At the r²SCAN level, orthorhombic Cr1 P1 Ru1 [Pnma] (ε_biax = +1.6% in the (001) plane) shows a highest spin moment of any atom of 3.340 Bohr magnetons, an energy difference ΔE with respect to the unstrained lattice of 6.673 meV atom⁻¹ and a ⟨σ∥⟩ (tension positive) of 5.009 GPa. According to r²SCAN, LaFeO3 [R-3c] (spins up-down-up-down) has a highest spin moment of any atom of 3.807 Bohr magnetons. As measured, LaFeO3 (orthorhombic perovskite, Pnma) has an ordered moment of 4.6 μB (for Fe). According to optPBE-vdW, monoclinic Cu2 S5 Sr2 U1 [C2/m] ([001], [010] shear strain component = +3%) has a highest spin moment of any atom of 1.976 Bohr magnetons. At the HSE level, monoclinic Br6 Co1 Pt1 [C2/m] (AFM stacking of FM (001) layers) shows a highest spin moment of any atom of 2.667 Bohr magnetons. According to r2SCAN-L, BaMnOsO6 [P312] (-4.5% biaxial strain in the (0001) plane, other dimensions held) has a highest spin moment of any atom of 2.649 Bohr magnetons. At the HSE level, trigonal Cd2 Ni1 O3 [P-3m1] (spin-parallel state) shows a highest spin moment of any atom of 1.706 Bohr magnetons. According to LDA, rhombohedral Cr1 Rb1 Se2 [R-3m] (udud magnetic order) has a highest spin moment of any atom of 2.855 Bohr magnetons and a total energy with respect to the solution started from parallel spins of 73.71 meV per Cr atom. According to HSE, tetragonal Cu4 O3 [I41/amd] (+1.5% strain along the [100] axis, no transverse cell relaxation) has a highest spin moment of any atom of 0.726 Bohr magnetons. Experimentally, Cu4 O3 (I41/amd) has an ordered moment of 0.46 μB (for Cu, on Cu²⁺, the only magnetic site, by neutron diffraction, on a natural single crystal).